Simulation summary

1. VMo₂PtTe₈ (P2/m, monoclinic): PBEsol+DMFT largest lasting moment of a d shell in the paramagnet 1.965 μB, largest instantaneous moment of a d shell 2.515 μB, mass enhancement of the quasiparticles 2.901
2. 4H-zinc sulfide, -0.5% biaxial strain in the (11-20) plane: v2-sregTM onset of strong absorption (10 per μm) 3.835 eV, reflectance at 589 nm 19.94 %, refractive index at 589 nm 2.614, extinction coefficient at 589 nm 0.000, refractive index at 193 nm 2.452, extinction coefficient at 193 nm 2.159; vs measured: unstrained ZnS (sphalerite, F-43m): refractive index 2.368 (visible)
3. C₇H₈N₄S (P2₁, monoclinic): HSE06+D3 computed smallest direct gap 3.869 eV, hole mass (harmonic mean over directions) 5.447 m_e
4. MgGa₆Al (P4/mmm, tetragonal), at 5 GPa: AM05 density of states within about 0.2 eV of the Fermi level 0.355 states/eV per atom
5. C10H14FeN4O12 (P-1): r²SCAN+rVV10 (remark: without LO-TO splitting) highest zone-center phonon 3671 cm⁻¹
6. K3TaSeTe3 (Cmc21), Cm order with 39% unlike pairs: r2SCAN hole mass (harmonic mean over directions) 0.779 m_e, energy relative to the R3m order 1.966 meV/atom
7. Al₂B₄N₃As₃ (Amm2, orthorhombic): rVV10 hole mass (harmonic mean over directions) 0.403 m_e
8. delta′-Ti2N (I41/amd), +0.75% biaxial strain in the (110) plane: r2SCAN volume 12.7 Å³ per atom; vs measured: unstrained Ti2N (I41/amd): volume 12.58 Å³/atom (diffraction)
9. In₃PAs₂ (Pm, monoclinic), Pm order with 44% unlike pairs: GFN1-xTB (tight binding) volume 27.5 Å³ per atom
10. Hg₂MgSTe₂ (I4̄m2, tetragonal), +1% biaxial strain in the (110) plane: r²SCAN+rVV10 computed smallest direct gap 0.458 eV
11. SnZn₃ (Pm3̄m, cubic): LDA formation energy 0.16 eV per atom
12. NbMnNi₂ (I4/mmm, tetragonal), spins 120° spiral: HSE06 magnetic moment 0.00 μB per atom
13. barium aluminum niobate (Ba₂AlNbO₆) (Fm3̄m, cubic), -1% biaxial strain in the (111) plane: r2SCAN (remark: doubtful: the result may have an error that comes from the set-up or the analysis) hole mass (harmonic mean over directions) 1.246 m_e
14. Rh₃Ni₃Ru₂Al₈ (P4/mmm, tetragonal), P4/mmm order with 83% unlike pairs: PET-OMat-S (machine-learned potential) volume 13.0 Å³ per atom
15. TcF6 (R-3), at 1 GPa: LDA density of states within about 0.2 eV of the Fermi level 1.611 states/eV per atom
16. Pt₃S₄ (C2/m, monoclinic): LDA density of states within about 0.2 eV of the Fermi level 0.421 states/eV per atom